Computed values

[PET-OMat-S (machine-learned potential)] iron nickel fluoride (FeNiF6) (R-3, no. 148) (remark: without LO-TO splitting): ω_max(Γ) = 610 cm⁻¹
[PBEsol] calcium osmium arsenide (CaOs2As2) (I4/mmm, no. 139) (remark: without LO-TO splitting): ω_max(Γ) = 277 cm⁻¹
[PBEsol] zinc sulfide (ZnS) (P6_3mc, no. 186) (remark: without LO-TO splitting): ω_max(Γ) = 339 cm⁻¹; vs experimental value: ZnS (F-43m): highest zone-centre phonon 277 cm⁻¹ (Raman scattering at room temperature)
[r2SCAN] molybdenum phosphide (MoP2) (C2/m, no. 12), -3% equibiaxial strain in (001) (remark: without LO-TO splitting): ω_max(Γ) = 510 cm⁻¹